Computed values

| compound | space group | observed | theory | remark | result |
|---|---|---|---|---|---|
| Bi$_{3}$OF$_{7}$ | #8 | - | HSE06 | - | calculated min. direct gap 5.41 eV; ρ 6.92 g/cm^3; E$_{hull}$ (compound itself excluded from the hull) 42 meV atom⁻¹ |
| rock-salt RbF | Fm-3m | volume 22.43 Å³/atom (diffraction) | r2SCAN+U | - | mean atomic volume 22.4 Å³/atom |
| praseodymium iron silicide (PrFe$_{2}$Si$_{2}$) | #139 | - | PBE | - | shear modulus G 80 GPa; elastic modulus (E) 196 GPa |
| cesium manganese iron nitride (CsMnFeN$_{2}$) | #119 | - | r2SCAN | - | max. atomic moment 3.08 μB; saturation magnetization 0.00 T |
| Gd2Co7-type Ni$_{7}$Y$_{2}$ | - | ordered moment 0.06 μB (polycrystal, for Ni, 4 K, SQUID magnetisation at 50 kOe), saturation moment per atom 0.06244 μB (3-layer polytype, polycrystal, 5 K, magnetisation to 9 T) | r2SCAN | - | max. atomic moment 0.48 μB; saturation magnetization 0.16 T; magnitude of the spin polarisation P at the Fermi energy 42 % |
| europium hafnium oxide (EuHfO$_{3}$) | #74 | - | r2SCAN+rVV10 | the magnetic order is undecided | magnetization M 1.40 μ_B/atom |
| LiMg2Mn2Te5 | C2 | - | r2SCAN | - | ρ 4.16 g/cm^3; cohesive energy of the solid 3.05 eV atom⁻¹; density of states at the Fermi level 0.36 per eV per atom |
| V-Fe-Cu compound V$_{3}$Fe$_{4}$Cu | #65 | - | r2SCAN | - | enthalpy of formation 0.01 eV atom⁻¹ |
| rubidium tungsten oxide (Rb$_{4}$WO$_{5}$) | #79 | - | r2SCANh | - | calculated min. direct gap 4.33 eV; calculated E$_{g}$ (with SOC) 4.33 eV; ρ 5.03 g/cm^3; E$_{hull}$ (compound itself excluded from the hull) 22 meV atom⁻¹ |
| sodium niobium oxide (Na$_{3}$Nb$_{2}$O$_{4}$) | #166 | - | r2SCAN | - | calculated energy gap 0.00 eV |
| lithium germanide (Li$_{3}$Ge) | #166 | - | PBE | - | enthalpy of formation -0.36 eV atom⁻¹ |
| yttrium cobalt carbide (YCoC$_{2}$) | #9 | - | r2SCAN | the magnetic order is undecided | max. atomic moment 0.30 μB; saturation magnetization 0.00 T; magnitude of the spin polarisation P at the Fermi energy 0.0 %; energy change from FM to the most stable non-FM ordering -3 meV per magnetic atom |